Computed values

SevenNet-l3i5 (machine-learned potential) predicts that BaMgGe (barium magnesium germanide) in P2₁3 has an average volume per atom of 35 A^3/atom. Experimentally, BaMgGe (P4/nmm) has a volume of 28.42 Å³/atom (diffraction).

PBEsol predicts that a (101̄1) slab of HfFe₆Sn₆ intermetallic in P6/mmm (film thickness 12.2 Å) (remark: not the ground state) has a magnetic moment per atom of 1.0 Bohr magnetons per atom.

HISS gives a (100) slab of ordered In₀.₅Al₀.₅Se in P1̄ (film thickness 9.9 Å) an electron affinity of 3.5 eV.

HISS predicts that a (010) slab of ZrTiN (zirconium titanium nitride) in Pmmn (film thickness 10.3 Å) has a work function φ of 3.0 eV.

r2SCAN predicts that a neutral Cl vacancy in MnN4H8Cl2 in C2/m (45-atom cell) has a net spin magnetization integrated over the cell of 14 μB and a largest local magnetic moment (spin contribution) of 4.441 μB.

N12 gives a (100) slab of Ga₂BiSbO₈ in Cmmm (film thickness 9.7 Å) (remark: doubtful: it includes the strain energy of another functional's geometry) a surface energy per unit area of 1.6 J/m2.

vdW-DF2 gives ordered Ba₀.₅Sr₀.₅Al₂S₄ in C222 a formation energy per atom of -1.9 eV atom⁻¹.

optB86b-vdW predicts that SrGa₂B₂O₇ in R32 (remark: doubtful: it includes the strain energy of another functional's geometry) has a formation energy per atom of -2.5 eV atom⁻¹.

PET-MAD-S 1.6 (machine-learned potential) predicts that Sc4Ga2AlBN8 in P1 has an elastic Debye temperature θD of 666.3 K.

PBEsol gives In₃Te₂S₂ in P1̄ a near-Fermi-level density of states (DOS, window half-width ≈ 0.4 eV) of 0.253 states/eV per atom.

SevenNet-0 (machine-learned potential) predicts that Ba₂CaRuFe₂O₉ in P3̄m1 has a polycrystalline shear modulus in the Voigt-Reuss-Hill approximation of 40.43 GPa, a Hill Young's modulus EH of 109.1 GPa, a C11 of 205.3 GPa, a C12 of 83.84 GPa, a C13 of 74.01 GPa and a C33 of 215.9 GPa.

HSE06 predicts that Zr₅FeZn₄ intermetallic in P4/mmm has a magnetic moment per atom of 0.1 Bohr magnetons per atom.

PBEsol predicts that the (110) surface of NiVO4 in C2/c (13.6 Å film) (remark: doubtful: the run may have ended in a false, metastable or unconverged electronic or spin state) has a magnetic moment per atom of 0.2 Bohr magnetons per atom.

HSE06 predicts that vacancy-ordered double perovskite Rb₂TiBr₆ has a theoretical maximum gap around the Fermi energy of 2.656 eV and a theoretical energy gap between occupied and unoccupied states of 2.656 eV.

r2SCAN+D3(BJ) predicts that a two-dimensional structure of ordered Sn₀.₅Ge₀.₅Bi₂Te₄ in Cm (number of layers: 2) has a mean nearest-neighbor separation of 3.019 Å, an out-of-plane distance between the outermost atoms of 25.77 Å and a mean interlayer spacing ⟨d⟩ of 14.38 Å.

optB88-vdW predicts that a sheet of LaTe2S in Cmcm (2 layers) (remark: doubtful) has a work function φ of 5.2 eV.